Simulation summary

VW3S7Se [P3m1], (0001) in-plane biaxial strain of -2.4%
functional: PBE+D3(BJ)
theoretical energy gap: 0.0 eV

rock-salt NbC [Fm-3m]
functional: SevenNet-l3i5 (machine-learned potential)
volume: 11 Å3/atom
expt.: volume = 11.16 Å³/atom (diffraction)